Computed values

DFT-PBEsol gives MnHgF2 (C2/m) (+3% biaxial strain in the (001) plane, other dimensions held) a total magnetic moment per atom of 0.00 μ_B/atom.

DFT-PBEsol gives Pb2CoWO6 (Fm-3m) a total magnetic moment per atom of 0.30 μ_B/atom.

DFT-PBEsol gives UCo2Si2 (Fmmm) (+3% biaxial strain in the (001) plane, other dimensions held) a total magnetic moment per atom of 0.21 μ_B/atom.

DFT-r2SCAN gives CrCo2Ge (P4/mmm) a total magnetic moment per atom of 1.00 μ_B/atom.

PBEsol+SOC predicts that ordered Hf0.5Zr0.5CoPtZn (P-4m2) has a total magnetic moment per atom of 0.23 μ_B/atom.

OFR2 predicts that L10 CoPt has a total magnetic moment per atom of 1.13 μ_B/atom. Experiment gives it a net moment of 1.2 μB/atom.

OFR2 gives HfCr2In (P4/mmm) (remark: not the ground state) a total magnetic moment per atom of 1.21 μ_B/atom.

HSE12s gives HfTiVSe6 (P3m1) a total magnetic moment per atom of 0.11 μ_B/atom.

DFT-HSE06 gives Mn3Al (P63/mmc) (on the lattice of Mn3Ga) a total magnetic moment per atom of 2.46 μ_B/atom.

DFT (LDA) predicts that USn (P4/mmm) has a total magnetic moment per atom of 0.98 μ_B/atom.

DFT-PBEsol predicts that TiCo8 (I4/mmm) (-2.4% uniaxial strain along [001], other dimensions held) has a total magnetic moment per atom of 1.12 μ_B/atom.

TM gives NiGaPb2O6 (R3) a total magnetic moment per atom of 0.21 μ_B/atom.

DFT-r2SCAN predicts that La2MnIr2 (C2/m) has a total magnetic moment per atom of 0.00 μ_B/atom.

optPBE-vdW gives Nb2CoIrNi8 (P-4m2) (+1.6% uniaxial strain along [100]) a total magnetic moment per atom of 0.24 μ_B/atom.

vdW-DF-C09 gives Sr3MgFe2O9 (P-3m1) (-4.5% biaxial strain in the (0001) plane, other dimensions held) a total magnetic moment per atom of 0.00 μ_B/atom.

vdW-DF-C09 predicts that CrCu2Pd (Fm-3m) (remark: not the ground state) has a total magnetic moment per atom of 1.00 μ_B/atom.

DFT-PBEsol gives FeCuAl (P4/nmm) (spins 90° spiral) a total magnetic moment per atom of 0.00 μ_B/atom.

DFT (LDA) gives manganese aluminium boride MAB phase a total magnetic moment per atom of 0.11 μ_B/atom.

DFT-HSE06 gives TaCoNiGa (P-42m) a total magnetic moment per atom of 0.44 μ_B/atom.

DFT-PBEsol gives Co7RuNi2 (P3m1) a total magnetic moment per atom of 1.19 μ_B/atom.

DFT-HSE06 gives MnRh (Pm-3m) a total magnetic moment per atom of 2.35 μ_B/atom.

BEEF-vdW gives anti-ThCr2Si2-type Gd2BiO2 (+4.5% shear strain between [100] and [001]) a total magnetic moment per atom of 2.79 μ_B/atom.

r²SCAN+SOC predicts that Ni (Fm-3m) (+1.5% uniaxial strain along [111]) has a total magnetic moment per atom of 0.72 μ_B/atom. Measurements on unstrained Ni (Fm-3m) find a saturation moment per atom of 0.6 μB (bulk value).

DFT-r2SCAN predicts that Mn5Ni6Si (Immm) has a total magnetic moment per atom of 1.93 μ_B/atom.

DFT-r2SCAN predicts that Ta2CrFeRu2 (C2/m) (+4.5% uniaxial strain along [100], other dimensions held) has a total magnetic moment per atom of 0.54 μ_B/atom.

vdW-DF2 predicts that Fe4Co6Pd5Pt (P-1) has a total magnetic moment per atom of 1.46 μ_B/atom.

DFT-HSE06 gives CoMn (P4/mmm) (on the lattice of IrMn) a total magnetic moment per atom of 0.87 μ_B/atom.

r²SCAN-L gives BaMoH6 (R-3m) a total magnetic moment per atom of 0.29 μ_B/atom.

DFT-PBEsol gives Fe2CoNi4 (Imm2) a total magnetic moment per atom of 1.32 μ_B/atom.

HSEsol gives Cr4SnS8 (F-43m) (spins tetrahedral) a total magnetic moment per atom of 0.00 μ_B/atom.

PBEsol+SOC predicts that EuZnSbF (P4/nmm) (+2.25% shear strain between [001] and [100]) has a total magnetic moment per atom of 1.72 μ_B/atom.

HSE12s gives VPd6Au2 (C2/m) a total magnetic moment per atom of 0.39 μ_B/atom.